DFT results

crystal  symmetry  system  observed  method  remark  calculated band gap in the cell [eV]
Cd2ZnSe3  Cmc2_1, orthorhombic  light: lamp, lifetime: 1, gap: HSE06, bands: semilocal  Cd2ZnSe3 (alloy, P63mc): band gap 1.99 eV (295 K, photoluminescence)  HSE06, with r2SCAN's spin-orbit correction  -  1.66
Mg2Cd3TeS4  I-4m2  light: lamp, lifetime: 1, gap: HSE06, bands: semilocal, shift: 0.13  -  HSE06, with r2SCAN's spin-orbit correction and a shift set by hand  with an input set by hand  1.78
irarsite (IrAsS)  P213  -  -  HSE06, with r2SCAN's spin-orbit correction  -  2.37
Na3BiO3  I-43m, cubic  -  -  HSE06, with r2SCAN's spin-orbit correction  -  3.96
Cu2CdGeSe3S  Cm, monoclinic  -  -  HSE06, with r2SCAN's spin-orbit correction  -  1.03
IrSbTe  P2_13, cubic  -  -  HSE06, with r2SCAN's spin-orbit correction  -  1.23
Si2BP  Cc, monoclinic  light: lamp, lifetime: 1, gap: HSE06, bands: semilocal  -  HSE06, without spin-orbit coupling  -  0.79
BiSiTe3  P-31m  -  BiSiTe3 (R-3): band gap 0.25 eV (infrared absorption edge)  HSE06, with r2SCAN's spin-orbit correction  -  0.44
BiIn2Se4I  Pnma  -  -  HSE06, with r2SCAN's spin-orbit correction  -  1.77
Bi2CdO5  Pbca, orthorhombic  light: 638, lifetime: 1, gap: G0W0, bands: semilocal  -  G0W0@r2SCAN, with r2SCAN's spin-orbit correction  -  1.69
Li2SnS3  C2/c, monoclinic  light: 520, lifetime: 1, gap: HSE06, bands: semilocal, shift: -0.03  band gap 2.38 eV  HSE06, with r2SCAN's spin-orbit correction and a shift set by hand  with an input set by hand  2.27
Na2PdSe2  Cmc21  -  -  HSE06, with r2SCAN's spin-orbit correction  -  1.57
BiSbSe3  Pnma, orthorhombic  -  -  HSE06, with r2SCAN's spin-orbit correction  -  0.90
SiTe  Cmc2_1, orthorhombic  -  SiTe (amorphous): optical gap 1.24 eV (mobility edge to mobility edge transition, pump-probe reflectivity)  HSE06, with r2SCAN's spin-orbit correction  -  0.93
Sc2TeSe2  Immm, orthorhombic  -  -  HSE06, with r2SCAN's spin-orbit correction  -  1.18
BaSiP2  I-42d, tetragonal  light: 638, lifetime: 1, gap: HSE06, bands: semilocal  -  HSE06, with r2SCAN's spin-orbit correction  -  1.52